Crystal  Space group  System  Method  Remark  Volume [A^3/atom]  expt.
La2SbSe  C2/m  -  r²SCAN  -  31.8  -
MgZn6In  P-6m2  -  PET-OMAD-S (machine-learned potential)  -  16.3  -
Au5AgFr2S4  P-1  -  BEEF-vdW  -  34.7  -
YAgIn5  P4/mmm  -  optB88-vdW  -  25.2  -
AuPdRhZr  Pmmm  -  GGA-PBEsol  -  15.9  -
zirconium orthogermanate (ZrGeO4)  Cmmm  pressure: 4 GPa  vdW-DF-cx  -  11.2  ZrGeO4 (I41/a) at ambient pressure: volume = 10.41 Å³/atom (diffraction)
delafossite AgAlO2  R-3m  +1% biaxial strain in the (0001) plane  PET-OMat-S+D3(BJ) (machine-learned potential)  -  11.2  unstrained AgAlO2 (P63/mmc): volume = 11.09 Å³/atom (diffraction)
AlAuZr  Cmcm  -  GGA-PBEsol  -  17.9  -
Y3LaMg2  P4/mmm  -  GGA-PBEsol  -  28.6  -
Ga2LaSi2  P-3m1  -  GGA-PBEsol  -  21.2  -
AlIn2ScN4  Amm2  -  GGA-PBEsol  -  13.8  -
TaSi  Cmcm  -  HISS  -  14.9  -
carborundum (SiC)  I212121  -  Tersoff (force field)  doubtful: it relaxed to a cell whose proportions differ from the given one's by over 8%  11.2  SiC (R3m): volume = 10.35 Å³/atom (diffraction)
Al2Zn2Sr  Fmmm  -  r²SCAN  -  20.4  -
Ta2Se  P4/nmm  -  HSE12s+SOC  -  19.5  volume = 18.67 Å³/atom (diffraction)
Al3Cu3NbW  P4mm  -  BEEF-vdW  -  14.7  -
Al2Pt2Rh  P-3m1  -  vdW-DF3-opt1  -  15.2  -
SnInAg2Sb2  R3m  -  HSE  -  25.8  -
K2MoCl4Br2  I4/mmm  -  HSE  -  30.0  -
AuMoZr2  P4/mmm  -  TPSS  -  19.1  -
LiScAuAl  F-43m  -  GGA-PBEsol  -  16.1  -
BiSbS2Te  P2/m  -  optB86b-vdW  -  27.9  -
ordered ZnSe0.5Te0.5  R3m  -  GGA-PBEsol  -  25.1  -
Sb3GaS3Se3  R3  -  LDA  -  25.0  -
ordered HgS0.25Te0.75  P3m1  -  revPBE0  -  33.7  -
lithium tetrathiophosphate (Li3PS4)  P-43m  -  revTPSS  -  26.6  -
chalcostibite copper antimony disulphide  -  biaxial ε_∥ = -0.8%, (001) plane  WC  -  20.3  unstrained CuSbS2 (Pnma): volume = 20.69 Å³/atom (diffraction)
ordered Si0.5Sn0.5  P-6m2  pressure: 2 GPa  LDA  -  25.4  -
BaPb5Sr2Ta4O18  P-6  -  r²SCAN  -  16.1  -
SnInNi2  P63/mmc  -  LAK  -  16.8  -
SnPb3SeTe3  P4/mmm  biaxial ε_∥ = +3%, (001) plane  r²SCAN  -  34.9  -
lanthanum yttriate (LaYO3)  C2/m  -  r²SCAN  -  15.1  -